CsInCl₂ in R3̄m was studied in DFT (LDA), where its average volume per atom equals 33.8 A^3/atom. Within M08-HX, GaAl₃SbAs₃ in R3m (-2.4% uniaxial strain along [1-100]) is found to have a computed minimum direct energy gap of 3.662 eV. iron monoboride in P6̄m2 was studied in optB88-vdW, where its average volume per atom equals 8.3 A^3/atom. Measurements on FeB (Pnma) find a volume of 8.23 Å³/atom (300 K, diffraction). Within vdW-DF-cx, PdPtAgGa in I4/mmm (-1% biaxial strain in the (001) plane) is found to have a density of electronic states g(E) within roughly 0.2 eV on either side of the Fermi level of 0.257 states/eV per atom. LaPdMnGe₂ in I4̄m2 (+2% biaxial strain in the (110) plane) was studied in PBEsol+DMFT, where its largest screened d-shell local moment in the paramagnetic phase equals 3.577 Bohr magnetons and its largest unscreened (instantaneous) d-shell local moment equals 3.719 Bohr magnetons. Ti6MoWCo4 in I4/mmm was studied in DFT (PBEsol), where its lowest Γ-point phonon frequency excluding acoustic modes (imaginary reported as negative) equals 95.41 cm⁻¹. Within PET-OMAD-S (machine-learned potential), SnC₃Si₆ in Cm (remark: doubtful: the cell and its end members may not have kept one structure) is found to have an energy relative to the composition-weighted average of Sn₂Si₃ and C₂Si₃ in their Cm forms of -64.56 meV atom⁻¹. NiAs-type barium oxide was studied in rigid-ion Morse (force field), where its average volume per atom equals 20.9 A^3/atom. FePdPt₂ in P4/mmm (+0.75% uniaxial strain along [110]) was studied in N12, where its density of electronic states g(E) within roughly 0.2 eV on either side of the Fermi level equals 1.152 states/eV per atom, its maximum local spin moment equals 3.034 Bohr magnetons, its energy difference ΔE with respect to the unstrained lattice equals 0.584 meV atom⁻¹ and its uniaxial normal stress (compression negative) equals 1.773 GPa. Within hybrid DFT (HSE06), MgZnSi₂Sb₃P in P1 (-1.6% uniaxial strain along [001]) is found to have a computed energy gap of 1.18 eV. perovskite-type SmRh₃B was studied in DFT (PBEsol), where its cell parameter a equals 4.179 Å, its density equals 10.69 g/cm^3, its mean nearest-neighbor separation equals 2.263 Å and its average bond length from B to its 6 closest atoms equals 2.089 Å. When it is measured, a = 4.195 Å (diffraction). Within DFT (PBEsol), Zr₂NbRh in P4/mmm is found to have a heat of formation of -0.39 eV/atom. Within rev-vdW-DF2, Sc₃RhNi₂ in P4/mmm is found to have a heat of formation of -0.69 eV/atom. Ba₂LaBiO₆ in R3̄ was studied in TM, where its me* equals 0.53 m0. Within PET-OMat-S (machine-learned potential), In₂Ga₂Al₃N₇ in R3m is found to have a lowest Γ-point phonon frequency excluding acoustic modes (imaginary reported as negative) of 57.08 cm⁻¹, an average κL at 300 K of 60.62 W m⁻¹ K⁻¹, a lattice thermal conductivity perpendicular to the c axis at 300 K of 75.84 W m⁻¹ K⁻¹, a κL,c(300 K) of 30.18 W m⁻¹ K⁻¹ and a directionally averaged lattice thermal conductivity at 300 K without isotope scattering of 63.82 W m⁻¹ K⁻¹. NiTa₇ in P4/mmm (on the lattice of TiTa7) was studied in PET-OMat-S (machine-learned potential) (remark: without LO-TO splitting), where its highest Γ-point phonon frequency equals 161 cm⁻¹.